SevenNet-l3i5 (machine-learned potential) gives MnMoB8 (P2/m, no. 10) a ΔHf of -0.21 eV/atom. PBE predicts that KNaO (F-43m, no. 216) has a ΔHf of -1.02 eV/atom. MACE-MPA-0 (machine-learned potential) gives inverse spinel Mg2TiO4 (Imma) a ΔHf of -3.02 eV/atom. In experiments on Mg2TiO4 (alloy, Fd-3m), the formation enthalpy is -2163 kJ/mol (298 K, quoted from thermochemical tables). r²SCAN+rVV10 predicts that HfZrSiPd (Pm, no. 6) (remark: doubtful: it includes the strain energy of another functional's geometry) has a ΔHf of -0.70 eV/atom. rVV10 gives Ta3CN2 (Amm2) (remark: doubtful: it includes the strain energy of another functional's geometry) a ΔHf of -0.90 eV/atom. PET-MAD-S 1.6 (machine-learned potential) gives CsNaGeBr6 (F-43m, no. 216) a ΔHf of -1.21 eV/atom. MACE-MPA-0 (machine-learned potential) gives GeSi8C (Imm2, no. 44) a ΔHf of 0.16 eV/atom. PBEsol gives YSi2TaO8 (I-4m2) a ΔHf of -3.07 eV/atom. WC predicts that ordered Si0.5Ge0.5 (P63/mmc, no. 194) has a ΔHf of 0.29 eV/atom. vdW-DF-cx gives WMo3Te8 (P-6m2) (remark: doubtful: it includes the strain energy of another functional's geometry) a ΔHf of -0.21 eV/atom. PW91 gives germanium telluride (GeTe) (P63/mmc, no. 194) a ΔHf of -0.02 eV/atom. Measurements on GeTe (R3m) find a formation enthalpy of -49.5 kJ/mol (powder, 298 K). PET-MAD-S 1.6 (machine-learned potential) gives SnNaClBr2 (P4/mmm, no. 123) a ΔHf of -1.17 eV/atom. PBEsol predicts that ZrHf3O8 (Pmmm) has a ΔHf of -3.60 eV/atom. PBE gives ordered Hg0.5Mg0.5Se0.5Te0.5 (P4/mmm, no. 123) a ΔHf of -0.51 eV/atom. LDA predicts that Sb2ScAlO6 (Pmm2, no. 25) has a ΔHf of -2.47 eV/atom. PBE+D3(BJ) predicts that SnNbS3Se (P3m1, no. 156) has a ΔHf of -0.62 eV/atom. PBE predicts that ordered Ge0.5Si0.5ZrO4 (Imm2, no. 44) has a ΔHf of -2.61 eV/atom. MACE-MPA-0 (machine-learned potential) predicts that ordered Hf0.5Zr0.5O2 (Pmmn, no. 59) has a ΔHf of -3.59 eV/atom. PBE+D3(BJ) predicts that InAgCl4 (C2/m, no. 12) has a ΔHf of -0.96 eV/atom. MACE-MPA-0 (machine-learned potential) gives Hf3SnPb2O9 (P4/mmm, no. 123) a ΔHf of -2.67 eV/atom. PBE predicts that MnCaSe2 (I41/amd, no. 141) has a ΔHf of -1.16 eV/atom. TPSS gives 3C-silicon carbide (remark: doubtful: it includes the strain energy of another functional's geometry) a ΔHf of -0.37 eV/atom. Experimentally, it has a formation enthalpy of -62.7 kJ/mol, or -0.325 eV/atom (3C, 298 K). PBE gives ScGe2TaS6 (Fm-3m) (remark: doubtful: it includes the strain energy of another functional's geometry) a ΔHf of -0.45 eV/atom. PBEsol gives CdHgZn2Se4 (P3m1) (P3m1 order with 10% unlike pairs) a ΔHf of -0.49 eV/atom. PET-MAD-S 1.6 (machine-learned potential) gives MoZrN2 (R-3m, no. 166) a ΔHf of -1.07 eV/atom. r2SCAN gives PdBaS2 (Imma, no. 74) a ΔHf of -1.24 eV/atom. PBE gives HfCoLa2O6 (Fm-3m, no. 225) (remark: not the ground state; doubtful: the run may have ended in a false, metastable or unconverged electronic or spin state) a ΔHf of -2.70 eV/atom. PBEsol gives ordered In0.5Ga0.5YN2 (P-42m, no. 111) a ΔHf of -1.00 eV/atom. PBE+D3(BJ) gives Sb4O4SeTe (C2/m) a ΔHf of -0.87 eV/atom. PBE+U predicts that Mn2Na2RbF7 (I4/mmm, no. 139) has a ΔHf of -2.95 eV/atom. PW91 gives MoCrN2 (P3m1, no. 156) (remark: doubtful: it includes the strain energy of another functional's geometry) a ΔHf of -0.66 eV/atom. RPBE gives Zr2CaPbO6 (P4/mmm, no. 123) (remark: doubtful: it includes the strain energy of another functional's geometry) a ΔHf of -2.64 eV/atom.